DFT results

We ran r2SCAN on Ba$_2$V$_3$O$_9$ [P2$_1$, no. 4] and found that its lattice constant a is 8.315 Å, its b is 5.897 Å, its c is 9.350 Å and its angle between the a and c axes of the conventional cell is 114.4 degrees. Experiment gives it a = 8.117, b = 5.97, c = 9.29 Å (single crystal, single-crystal diffraction, on the paper's own axes).